Simulation summary

Crystal, Space group, System, Functional, Remark, Result, measured
silver bismuth oxide (Ag2BiO3), "Pnn2, #34", -, HSEsol, doubtful, calculated largest Eg near the Fermi energy 1.833 eV, "optical gap 1.25 eV (roughly, at an unstated temperature, by spectroscopic ellipsometry, on a polycrystal)"
niobium tungsten molybdenum selenide (Nb2WMoSe8), "P-6m2, #187", "W_Se⁰ center (site 3 of 4), 36-atom host supercell", HSE06+D3(BJ), -, density of states within about 0.4 eV of the Fermi energy 0.260 states/eV per atom, -
zirconium titanium tin silicide (ZrTi6Sn3Si), "R3m, #160", -, PET-OMAD-S (machine-learned potential), -, GH 52.97 GPa; VRH-averaged elastic modulus E 137.8 GPa; maximum zone-centre phonon frequency ω_max of the modelled cell 358.0 1/cm; ΔH_mix relative to ZrTi6Sn4 (R-3m) and ZrTi6Si4 (R-3m) -1.098 meV per atom; Poisson's ratio νH in the Hill approximation 0.301; vL (polycrystal) 5.365 km/s, -
copper phosphide (CuP2), "P21/c, #14", "(0 0 1) slab, slab thickness = 3.4 Å", r2SCAN meta-GGA, -, surface energy 0.98 J m⁻², -
Hg6SSe5, "Cm, #8", -, DFT (PBEsol), -, calculated energy separation between the highest filled and lowest empty states 0.000 eV, -
potassium cadmium tin phosphide (K2Cd3SnP4), "Cm, #8", "(0 1 0) slab, slab thickness = 4.3 Å", optB88-vdW, -, ionisation energy 3.48 eV, -
Ti10Sn7, P-31m, "(11-20) surface, 8.1 Å film", DFT (PBEsol), -, surface energy 1.76 J m⁻², -
Ac2SiBr2, "P-3m1, #164", -, rVV10, -, ΔEf -1.54 eV per atom, -